Computed values

crystal; space group; system; functional; remark; result; experiment
ordered Mg₀.₂₅Zn₀.₇₅O; Pm; ordered, space group Pm, 42% unlike pairs; LDA; -; "a-axis lattice constant 5.542 angstrom; lattice parameter b 3.218 angstrom; c lattice constant 10.27 angstrom; crystallographic density D_x 5.157 g/cm^3; mean nearest-neighbor separation 1.948 angstrom"; -
ordered Zr₀.₅Ti₀.₅Ge; Pmmn; -; PET-OMat-S (machine-learned potential); -; cell volume per atom 18 Å3/atom; -
Ni₃GeSi₂; P2₁/m; biaxial ε_∥ = -1%, (001) plane; PBEsol; -; "DOS near E_F (about ±0.4 eV) 0.302 states/eV per atom; strain energy per atom 2.077 meV atom⁻¹; mean in-plane normal stress in the tension-positive convention -2.737 GPa"; -
Cr₃Re₃C; Fd3̄m; -; PBE; -; formation energy per atom 0.1 eV per atom; -
ordered Cd₀.₅Zn₀.₅Te; R3m; biaxial ε_∥ = -1%, (0001) plane; PET-OMat-S (machine-learned potential); -; lowest q = 0 optical phonon frequency ν_opt (minus sign if imaginary) 33.54 cm^-1; -
Pb4S2SeTe; Pm; -; LDA; doubtful: the gap is so narrow that the bands may be inverted; conduction-band effective mass 0.45 mₑ; -
BaCaMn₂O₆; P4/mmm; biaxial ε_∥ = +1.5%, (001) plane; PBE; not the ground state; out-of-plane strain normal to (001) -1.089 %; -
fluorite zirconium dioxide; -; at 10 gigapascals; PBE; -; computed E_g 3.4 eV; ZrO2 (cubic fluorite, Fm-3m) at ambient pressure: band gap 5.8 eV (indirect)
hexagonal boron nitride; -; biaxial ε_∥ = +1.2%, (0001) plane; non-SCC DFTB+LJ (tight binding); doubtful; direction-averaged hole mass m_h (harmonic mean) 0.999 mₑ; -
TaWSn₂S₈; Pmm2; -; PBE+D3(BJ); -; formation energy per atom -0.5 eV per atom; -
Sr₃Sn₂O₇; I4/mmm; -; rigid-ion Morse (force field); -; cell volume per atom 14 Å3/atom; Sr3Sn2O7 (Cmcm): volume 14.12 Å³/atom (diffraction)
HfTiO4; P21/c; -; HSE06; -; computed E_g 3.8 eV; HfTiO4 (orthorhombic, Pbcn): optical gap 3.42 eV (nanostructure, nanocrystalline sputtered film, allowed indirect transition, optical transmission)